{"formula": "TaV2Ni6Cd3", "sg": "Cmmm", "xc": "PET-OMat-S (machine-learned potential)", "volume [Å^3/atom]": 14.0}
{"formula": "orthorhombic Sc2Ni2Zn", "sg": "Immm", "case": "under 6 GPa pressure", "xc": "DFT (PBEsol)", "volume [Å^3/atom]": 14.6}
{"formula": "SrCu2GeO4", "sg": "I-42m", "xc": "TM", "volume [Å^3/atom]": 12.5}
{"formula": "tetragonal BaZrO3", "sg": "I4/mcm", "xc": "DFT (r2SCAN)", "volume [Å^3/atom]": 14.9, "experiment": "BaZrO3 (Pm-3m): volume = 14.73 Å³/atom (diffraction)"}
{"formula": "nickeline (NiAs)", "sg": "P63/mmc", "case": "-1.5% biaxial strain in the (10-10) plane", "xc": "DFT (LDA)", "volume [Å^3/atom]": 13.4, "experiment": "unstrained NiAs (P63/mmc): volume = 14.07 Å³/atom (diffraction)"}
{"formula": "CdHgSe2", "sg": "R3m", "xc": "PET-OMat-S+D3(BJ) (machine-learned potential)", "volume [Å^3/atom]": 29.1}
{"formula": "rhombohedral Sr2CaAsPO8", "sg": "R3m", "xc": "DFT (PBEsol)", "volume [Å^3/atom]": 13.0}
{"formula": "CrB-type VB", "xc": "PET-OMAD-S (machine-learned potential)", "volume [Å^3/atom]": 8.9, "experiment": "volume = 9.43 Å³/atom (diffraction)"}
{"formula": "orthorhombic ScPd5Ge2", "sg": "Immm", "xc": "DFT (PBEsol)", "volume [Å^3/atom]": 16.1}
{"formula": "CaMg2Au2", "sg": "I4/mmm", "xc": "DFT (r2SCAN)", "volume [Å^3/atom]": 22.2}
{"formula": "tetragonal SrMoS4", "sg": "I41/amd", "case": "under biaxial strain of +1.5% in the (001) plane", "xc": "hybrid DFT (HSE06)", "volume [Å^3/atom]": 30.0}
{"formula": "monoclinic MnSnS4", "sg": "P2/m", "case": "magnetic moments reversed on every other (010) plane", "xc": "r²SCAN+rVV10", "volume [Å^3/atom]": 20.7}
{"formula": "CuSnSb2", "sg": "I-42d", "case": "at 4.5 GPa", "xc": "BEEF-vdW", "volume [Å^3/atom]": 28.8}
{"formula": "tetragonal SrZrO3", "case": "under 3 GPa pressure", "xc": "hybrid DFT (HSE06)", "volume [Å^3/atom]": 13.6, "experiment": "SrZrO3 (Pnma) at ambient pressure: volume = 13.79 Å³/atom (diffraction)"}
{"formula": "trigonal HfNbMo2N4", "sg": "P-3m1", "xc": "DFT (PBEsol)", "volume [Å^3/atom]": 10.3}
{"formula": "rhombohedral In7NP3As3", "sg": "R3m", "xc": "DFT (PBEsol)", "volume [Å^3/atom]": 25.1}
{"formula": "hexagonal Ti6Ge2Si", "sg": "P-62m", "xc": "WC", "volume [Å^3/atom]": 15.8}
{"formula": "BiAsSb2S3Te3", "sg": "Pm", "xc": "rev-vdW-DF2", "volume [Å^3/atom]": 28.1}
{"formula": "tetragonal UFeGa5", "sg": "P4/mmm", "xc": "DFT (r2SCAN)", "remark": "doubtful", "volume [Å^3/atom]": 17.5}
{"formula": "orthorhombic ZrCuAl", "sg": "Imma", "xc": "DFT (PBEsol)", "volume [Å^3/atom]": 15.9}
{"formula": "1T-TiTe2", "sg": "P-3m1", "case": "uniaxial strain ∥ [11-20]: -1%", "xc": "r²SCAN+D3(BJ)", "volume [Å^3/atom]": 26.9, "experiment": "unstrained TiTe2 (P-3m1): volume = 26.76 Å³/atom (diffraction)"}
{"formula": "orthorhombic InGaAl2Sb4", "sg": "P222", "xc": "DFT (r2SCAN)", "volume [Å^3/atom]": 24.5}
{"formula": "monoclinic Ni2AgCu5", "sg": "C2/m", "case": "under biaxial strain of -2% in the (010) plane", "xc": "EAM (force field)", "volume [Å^3/atom]": 12.4}
{"formula": "Rh5Ni", "sg": "Cmmm", "xc": "DFT (r2SCAN)", "volume [Å^3/atom]": 13.3}